First-principles data

When TlPbI3 [Cmcm] (on the r2SCAN+rVV10 structure) is calculated with HSE06 with spin-orbit coupling, the theoretical E_gap is 1.97 eV. In the lab, it shows a band gap of 2.3 eV (indirect).
We ran G0W0 from HSE06 on yellow-phase CsPbI3 (structure relaxed with r2SCAN+rVV10) and found that its theoretical E_gap is 4.08 eV.
When Na3Sn2ClF6 [R-3c] (on the r2SCAN structure) is calculated with G0W0 from r²SCAN, the theoretical E_gap is 5.78 eV. Experiment gives it an optical gap of 3.88 eV (UV-vis-NIR diffuse reflectance edge).
We ran BLYP on chalcopyrite CdSnP2 and found that its theoretical E_gap is 0.00 eV. In experiments on it, the band gap is 1.17 eV (chalcopyrite, direct, lowest interband transition A).
When gamma-Si3N4 [Fd-3m] is calculated with r²SCAN0, the theoretical E_gap is 5.99 eV. Experiment gives it a band gap of 5.05 eV (γ, spinel, direct).
We ran HSEsol on HoFeO3 [Pnma] (remark: 4f levels left out) and found that its theoretical E_gap is 3.53 eV. Measurements on HoFeO3 (Pnma) find a band gap of 2.07 eV (orthorhombic GdFeO3-type perovskite, powder, 300 K, UV-Vis-NIR absorption).
When CuSCN [Pbca, no. 61] (geometry optimized with r2SCAN) is calculated with r²SCANh, the theoretical E_gap is 3.37 eV. Experimentally, CuSCN (phase not stated) has a band gap of 3.4 eV (p-type).
We ran QSGW on CaMg2Bi2 [P-3m1, no. 164] (structure relaxed with r2SCAN+rVV10) and found that its theoretical E_gap is 1.58 eV.
We ran HSE06 on β-Bi2Mo2O9 and found that its theoretical E_gap is 4.01 eV. In the lab, it shows an optical gap of 2.7 eV (direct transition assumed, diffuse reflectance Tauc plot).
When B2S3-I is calculated with HSE06, the theoretical E_gap is 3.50 eV. In experiments on B2S3 (phase not stated), the band gap is 3.7 eV.
We ran HSE06+D3 on cubic Na2MoO4 and found that its theoretical E_gap is 6.19 eV. Experimentally, Na2MoO4 (Fd-3m) has an optical gap of 4.57 eV (absorption edge from [F(R)hv]^2 plot, UV-Vis diffuse reflectance).
We ran HSE06, corrected for spin-orbit coupling on KYbSiS4 [P2_1, no. 4] and found that its theoretical E_gap is 2.12 eV. Experiment gives KYbSiS4 (monoclinic) a band gap of 2.34 eV (single crystal).
When cubic BAs [F-43m, no. 216] is calculated with r²SCANh, the theoretical E_gap is 1.84 eV. Measurements on it find a band gap of 1.82 eV (zincblende).
We ran G0W0 from PBE on defect chalcopyrite HgIn2Te4 (structure relaxed with r2SCAN+rVV10) and found that its theoretical E_gap is 1.23 eV. In experiments on it, the band gap is 0.86 eV.
We ran G0W0 from r²SCAN+U on Fe2B2O5 [P-1, no. 2] (geometry optimized at the r²SCAN+U level) and found that its theoretical E_gap is 3.98 eV. As measured, Fe2B2O5 (P-1) has a band gap of 3.6 eV (absorption edge from diffuse reflectance).
We ran HSE06 on Zn3P2S8 [P-4n2] (on the r2SCAN structure) and found that its theoretical E_gap is 3.47 eV. In the lab, Zn3P2S8 (P-4n2) shows a band gap of 3.12 eV (optical).
When tetragonal BaC2 [I4/mmm] is calculated with r²SCAN+D4, the theoretical E_gap is 1.91 eV.
When kesterite Cu2ZnGeS4 (geometry optimized with r2SCAN) is calculated with PBEsol with ACBN0's U's, the theoretical E_gap is 1.34 eV. In the lab, it shows a band gap of 2.25 eV (single crystal, spectroscopic ellipsometry at room temperature).
We ran G0W0 from HSE06 on BaSnS2 [P2_1/c, no. 14] (structure relaxed with r2SCAN+rVV10) and found that its theoretical E_gap is 2.92 eV. Experimentally, BaSnS2 (P21/c) has a band gap of 2.4 eV (monoclinic).
We ran CAM-B3LYP on Tl2Hg3Se4 [C2/c, no. 15] (structure relaxed with r2SCAN+rVV10) and found that its theoretical E_gap is 4.23 eV. Measurements on Tl2Hg3Se4 (C2/c) find an optical gap of 1.57 eV (at an unstated temperature).
We ran revPBE on zircon-type HoVO4 (remark: 4f levels left out) and found that its theoretical E_gap is 2.91 eV. Experiment gives HoVO4 (I41/amd) a band gap of 3.79 eV (optical absorption).
We ran PBE0 on BaV6O11 [P63/mmc] and found that its theoretical E_gap is 2.51 eV.
We ran B3LYP on monoclinic InTaO4 (geometry optimized with r2SCAN) and found that its theoretical E_gap is 5.60 eV.
We ran HSE06 on cubic GeTe [Fm-3m, no. 225] and found that its theoretical E_gap is 0.44 eV. Measurements on GeTe (amorphous) find an optical gap of 0.7 eV (amorphous).